DFT results

| Formula | Space group | Case | Functional | Average volume per atom [Å3/atom] | measured |
|---|---|---|---|---|---|
| KLiSe | P4/nmm | - | LDA | 23 | volume 24.62 Å³/atom (diffraction) |
| HfTi2Zn | P4/mmm | - | PBEsol | 17 | - |
| ZrNb3N4 | Pm-3m | - | r2SCAN | 11 | - |
| PbSn4S5 | R-3m | - | r2SCAN | 25 | - |
| Mg2ZrO4 | Pbam | - | PBEsol | 11 | - |
| Y2H2SeS3 | Pm | under uniaxial strain of -1.5% in the [010] direction | rVV10 | 22 | - |
| Ti3Pt3Ge2Si | P3m1 | - | r2SCAN | 17 | - |
| chalcopyrite CuAlS2 | - | - | LDA | 18 | volume 18.38 Å³/atom (diffraction) |
| SiH3Cl | Cmc21 | under 4 GPa | PBEsol+D3 | 11 | - |
| BaSrBi2S5 | Cm | - | PBEsol | 29 | - |
| Ti5Pt3 | Cmmm | - | PET-MAD-S 1.6 (machine-learned potential) | 16 | - |
| MgHf2C | P63/mmc | - | PBEsol | 18 | - |
| Y2Co2In | Immm | - | r²SCAN+rVV10 | 20 | - |
| ordered Ga0.25Al0.75P0.75Sb0.25 | Pmm2 | - | PET-OMAD-S (machine-learned potential) | 22 | - |
| RaBe2AsP | Cmcm | - | HSE06 | 20 | - |
| AuSbS2 | Cm | - | rev-vdW-DF2 | 23 | - |